Calculated properties

Ru₂CoPdSi₈ (P4mm) was studied in MACE-MPA-0 (machine-learned potential), where its bulk modulus equals 165 GPa.
tetragonal silicon(IV) sulfide (I-42d) (uniaxially strained by -4.5% along [100]) was studied in GGA-PBEsol, where its energy relative to the unstrained cell equals 4.316 meV/atom and its uniaxial stress, positive in tension equals -1.388 GPa.
zinc pyroarsenate (C2/m) was studied in GGA-PBE, where its theoretical smallest direct gap equals 2.148 eV.
In3GaN4 (P3m1) (+1.6% uniaxial strain along [0001], other dimensions held) was studied in GGA-PBE, where its mean distance to the nearest neighbour equals 2.109 Å, its shortest distance from N to its first shell of neighbours equals 1.967 Å and its longest distance from N to its first shell of neighbours equals 2.224 Å.
Within rigid-ion Morse (force field), SrMgTi₂O₆ (I-42m) is found to have a lowest optical phonon at the zone centre (negative if imaginary) of -103.7 cm⁻¹.
marcasite-type osmium diphosphide (Pnnm) (uniaxially strained by +1% along [100]) was studied in GW (G₀W₀@PBE), where its theoretical band gap equals 1.0 eV. When unstrained OsP2 (Pnnm) is measured, the band gap is 1.2 eV (powder, 300 K, optical reflectance).
A 2D form of vanadium(IV) sulfide was studied in GGA-PBE, where its work function equals 5.5 eV.
Li₃AlAs₂Mo₂O₁₄ (P-1) was studied in GGA-PBE, where its volume equals 12 Å³/atom. When it is measured, the volume is 11.31 Å³/atom (298 K, diffraction).
CdZn₃S₄ (P3m1) was studied in B3LYP, where its theoretical band gap equals 3.1 eV. When Cd0.25Zn0.75S (alloy, P63mc) is measured, the band gap is 3.2 eV (film, optical absorption).
A 2D form of In₃AlGa₂Se₆ (isotropic in-plane strain of +4.8%) was studied in GGA-PBEsol, where its mean distance to the nearest neighbour equals 2.586 Å, its height between the outermost atoms equals 4.921 Å, its shortest distance from Se to its first shell of neighbours equals 2.515 Å and its longest distance from Se to its first shell of neighbours equals 2.673 Å.
Cd₂SeTe (R3m) was studied in LDA, where its volume equals 30 Å³/atom.
Li₂CuTeS₃I (Cm) was studied in GGA-PBE, where its longest distance from Li to its first shell of neighbours equals 2.664 Å.
Within vdW-DF-C09, Fe₅Co₄Pd (P4/mmm) is found to have a magnetic moment of 2.1 μB/atom.
Within GGA-PBEsol, MoFeAl6 (C2/m) (+2.4% biaxial strain in the (100) plane) is found to have a density of states within about 0.2 eV of the Fermi level of 0.536 states/eV per atom, an energy relative to the unstrained cell of 13.71 meV/atom and a mean in-plane stress, positive in tension of 6.282 GPa.
Within r²SCAN, Zn₂Al₅ (C2/m) (-1.5% (001) biaxial strain) is found to have a longest distance from Al to its first shell of neighbours of 2.839 Å and a strain normal to the (001) plane of 1.641 %.
Within GGA-PBE, TiVSi4 (F222) (at 3 GPa) is found to have a volume of 13 Å³/atom.
Mo₂HfTiO₈ (Immm) (cell parameters taken from Zr₂HfTiO₈) was studied in GGA-PBEsol, where its density of states within about 0.4 eV of the Fermi level equals 0.441 states/eV per atom, its spin polarisation near the Fermi level equals 74.55 % and its largest spin moment on one atom equals 1.599 μB.
RuRhAl₂ (P4/mmm) was studied in GGA-PBE, where its resistivity times mean free path, ρλ (in the basal plane) equals 11.19 10⁻¹⁶ Ω m² and its resistivity times mean free path, ρλ (along c) equals 11.22 10⁻¹⁶ Ω m².
Ba₂PbSb₂ (Cmc2₁) was studied in PET-OMat-S (machine-learned potential), where its bulk modulus equals 26 GPa.
Zr₂GeSiO₈ (P3) (uniaxially strained by +0.75% along [11-20]) was studied in HSE06@PBE, where its theoretical band gap equals 6.3 eV.
Within GGA-PBEsol, 2H-carborundum (P6₃mc) (-1.2% (10-10) biaxial strain) (remark: without LO-TO splitting) is found to have a highest zone-center phonon of 851 cm-1. In the lab, unstrained SiC (3-layer polytype, F-43m) shows a highest zone-centre phonon of 795 cm⁻¹ (Raman).
Within GFN1-xTB (tight binding), GeSi₂ (P-3m1) (uniaxially strained by +2.4% along [1-100]) is found to have a hole mass (harmonic mean over directions) of 0.229 m_e, an energy relative to the unstrained cell of 4.437 meV/atom and a uniaxial stress, positive in tension of 2.611 GPa.
gallium(III) nitride (+3.6% (0001) biaxial strain) was studied in GW (G₀W₀@LDA), where its theoretical smallest direct gap equals 2.343 eV. Experiment gives unstrained GaN (P63mc) a band gap of 3.39 eV (300 K).
SnSiO4 (I41md) (+1% uniaxial strain along [001]) was studied in rigid-ion Morse (force field), where its energy relative to the unstrained cell equals 1.329 meV/atom and its uniaxial stress, positive in tension equals 4.065 GPa.
HfCl3 (R-3) was studied in rSCAN (remark: doubtful: it includes the strain energy of another functional's geometry), where its formation energy equals -1.9 eV/atom. Measurements on HfCl3 (phase not stated) find a formation enthalpy of -195 kcal/mol (298 K).
InAlN₂ (R-3m) (+0.5% (0001) biaxial strain) was studied in optB88-vdW, where its energy relative to the unstrained cell equals 0.756 meV/atom and its mean in-plane stress, positive in tension equals 2.204 GPa.
MnFe2Pt (P-6m2) was studied in MACE-MPA-0 (machine-learned potential) (remark: without LO-TO splitting), where its highest zone-center phonon equals 199 cm-1.
Within PBE+D3, HAlO2 (Pmn21) is found to have a volume of 7 Å³/atom. When it is measured, the volume is 7.05 Å³/atom (diffraction).
CsKSnCl₆ (P4₂/mmc) was studied in LDA (remark: doubtful), where its hole mass (harmonic mean over directions) equals 1.474 m_e.
B1 lanthanum monophosphide (sheared by +3.6% between the [110] and [001] axes) was studied in r²SCAN (remark: doubtful: the k-mesh, or the interpolation on it, may be too coarse), where its density of states within about 0.2 eV of the Fermi level equals 0.068 states/eV per atom.
MnCoPd₃Ni₃ (P-4m2) (ε_biax = +1% in the (001) plane, all other strains zero) was studied in GGA-PBEsol, where its density of states within about 0.2 eV of the Fermi level equals 1.097 states/eV per atom, its spin polarisation near the Fermi level equals -69.89 %, its largest spin moment on one atom equals 3.521 μB, its energy relative to the unstrained cell equals 3.277 meV/atom and its mean in-plane stress, positive in tension equals 4.167 GPa.
monoclinic zinc tungsten oxide (-2% (100) biaxial strain) was studied in GGA-PBE, where its electron effective mass equals 1.30 m_e.